compound  symmetry  case  theory  remark  result  experiment
trigonal ZnCdTe2  #156  substitutional Al impurity at the Cd site (site 1 of 2), sublattice concentration 1/8  MACE-MPA-0+D3(BJ) (machine-learned potential)  -  substitution energy E_sub 0.18 eV  -
hexagonal Cu2La  #191  -  PBEsol  -  lattice parameter along the a axis 4.267 Å; c-axis length 3.744 Å  a = 4.345, c = 3.819 Å (diffraction)
rhombohedral Al6Zn  #166  substitutional Ga impurity at the Al site (site 1 of 3), sublattice concentration 1/24  LDA  doubtful: it includes the strain energy of another functional's geometry  substitution energy E_sub 0.17 eV  -
SnBaS2  -  slab model of the (010) surface, ~12 Å thick, outermost Ba replaced by Sr  HSE06@PBE  -  electron affinity 2.03 eV  -
hexagonal close-packed aluminium  -  -  WC  -  density of states N(E) averaged over approximately EF ± 0.2 eV 0.410 states/eV per atom; mean magnitude of the group velocity on the Fermi surface 15.07 10⁵ m/s  -
trigonal NiCdO2  #156  (11-20) surface, 9.8-Å-thick slab  PET-OMat-S (machine-learned potential)  -  γ_surf 0.60 J/m2  -
NiFe  P4mm  (110) surface, 5.3 Å film  PBE  -  average distance from each atom to its closest neighbor 2.470 Å; z_max − z_min of the slab's atomic positions 3.571 Å; smallest interatomic separation 2.456 Å  -
YSc4N5  C2/m  -  PET-OMat-S+D3(BJ) (machine-learned potential)  -  volume per atom 11.9 Å3/atom  -